Computed values

formula & symmetry & system & functional & remark & ω$_{max}$(Γ) [1/cm] & lab value \\
\hline
rhombohedral Cd2AsBr & R3m & - & PBE+D3 & without LO-TO splitting & 208 & - \\
ordered RbGeCl$_{1.5}$I$_{1.5}$ & Pmmm & - & rev-vdW-DF2 & without LO-TO splitting & 146 & - \\
SrGa2 & P6/mmm & -3% uniaxial strain along [1-100] & optB88-vdW & without LO-TO splitting & 240 & - \\
SrSnO3 & Imma & -3% biaxial strain in the (001) plane & PET-OMat-S (machine-learned potential) & without LO-TO splitting & 740 & - \\
nickel monosilicide & Pmmn & at 4 GPa & GGA-PBE & without LO-TO splitting & 413 & NiSi (Pnma): highest zone-centre phonon = 398 cm⁻¹ (film, Raman scattering at room temperature) \\
arsenious sulfide & C2/m & - & PET-OMAD-S+D3(BJ) (machine-learned potential) & without LO-TO splitting & 330 & - \\
iron monoselenide & - & 2D form, +2% uniaxial strain along a shortest lattice vector, other dimensions held & GGA-PBE & doubtful; without LO-TO splitting & 325 & - \\
β-gallium monosulfide & - & +1.5% biaxial strain in the (0001) plane & PBE+D3(BJ) & without LO-TO splitting & 349 & unstrained GaS (layered hexagonal, P63/mmc): highest zone-centre phonon = 359 cm⁻¹ (Raman spectroscopy) \\
ordered Sc$_{0.5}$Al$_{0.5}$YN$_2$ & P$\bar{4}$2m & - & SevenNet-l3i5+D3(BJ) (machine-learned potential) & without LO-TO splitting & 600 & - \\
AlB2-type yttrium diboride & - & -1% biaxial strain in the (0001) plane & PET-MAD-S 1.6 (machine-learned potential) & without LO-TO splitting & 600 & - \\
Zn$_3$S$_2$Te & P3m1 & - & SevenNet-0 (machine-learned potential) & without LO-TO splitting & 282 & - \\
Ag$_2$Y & P6/mmm & - & r²SCAN & without LO-TO splitting & 165 & - \\